Q: What does DFT-PBE give for a hafnium dopant on an indium site in InGaPSb (space group Pmm2) (Hf doping level: 25%)?
A: The a-axis lattice constant is 4.252 angstrom, the unit-cell parameter b is 4.311 angstrom, the unit-cell parameter c is 6.125 angstrom, the average of the 4 shortest interatomic distances from the doping site is 2.675 angstrom and the change in average atomic volume is -0.143 %.

Task: estimate the DFT-PBE result for β-ditantalum nitride.
Answer: a-axis lattice constant 5.316 angstrom and unit-cell parameter c 4.961 angstrom
As measured, it has a = 5.255, c = 4.919 Å (trigonal).

Q: What does DFT-PBE give for InGaAsSb (space group P3m1)?
A: The a-axis lattice constant is 4.368 angstrom and the unit-cell parameter c is 7.203 angstrom.

Task: estimate the DFT-PBEsol result for LaPdCu4 (space group R3m).
Answer: a-axis lattice constant 4.966 angstrom and unit-cell parameter c 13.11 angstrom

Task: estimate the DFT-PBE result for a zinc dopant on an indium site in wurtzite indium nitride (1/18 substitution).
Answer: a-axis lattice constant 3.566 angstrom, unit-cell parameter c 5.771 angstrom, average of the 4 shortest interatomic distances from the doping site 2.088 angstrom and change in average atomic volume -1.242 %

Task: estimate the DFT (r2SCAN) result for an antimony dopant on a hafnium site in a sheet of HfTiSe4 (1/6 substitution).
Answer: a-axis lattice constant 3.688 angstrom, unit-cell parameter b 6.393 angstrom, thickness excluding van der Waals radii 3.126 angstrom, average of the 6 shortest interatomic distances from the doping site 2.727 angstrom and relative variation of the area per atom 0.695 %

Q: What does DFT-PBEsol give for a boron dopant on a carbon site (next to 4 Ta and 2 V) in VTaC2 (space group P4/mmm) (1/16 substitution)?
A: The a-axis lattice constant is 3.061 angstrom, the unit-cell parameter c is 4.303 angstrom, the average of the 6 shortest interatomic distances from the doping site is 2.174 angstrom and the change in average atomic volume is 0.525 %.

Q: What does DFT (r2SCAN) give for LiPd2Sn (space group Fm-3m)?
A: The a-axis lattice constant is 6.295 angstrom.
Experiment gives LiPd2Sn (Fm-3m) a = 6.264 Å (Heusler L21, 300 K, powder XRD).

Task: estimate the DFT-PBE result for an arsenic dopant on a sulfur site (site 1 of 4) in Cd3Zn3S4Se2 (space group P3m1) (1/12 substitution).
Answer: a-axis lattice constant 4.079 angstrom, unit-cell parameter c 20.30 angstrom, average of the 4 shortest interatomic distances from the doping site 2.544 angstrom and change in average atomic volume 0.670 %

Q: What does DFT (r2SCAN) give for GaB2N3 (space group Imm2)?
A: The a-axis lattice constant is 2.734 angstrom, the unit-cell parameter b is 8.246 angstrom and the unit-cell parameter c is 3.971 angstrom.

Q: What does DFT (r2SCAN) give for S substituting for N (next to 1 Ge and 3 Si) in GeSi2N4 (space group Imma) (1 in 16)?
A: The a-axis lattice constant is 5.666 angstrom, the unit-cell parameter b is 5.683 angstrom, the unit-cell parameter c is 8.058 angstrom, the average of the 4 shortest interatomic distances from the doping site is 2.212 angstrom and the change in average atomic volume is 5.254 %.

Q: What does DFT-PBEsol give for Ti2Co4AgAl (space group Cmmm)?
A: The a-axis lattice constant is 6.058 angstrom, the unit-cell parameter b is 11.26 angstrom, the unit-cell parameter c is 2.895 angstrom, the ρ is 7.841 g/cm3, the mean nearest-neighbour distance is 2.479 angstrom and the minimum distance between any two atoms is 2.452 angstrom.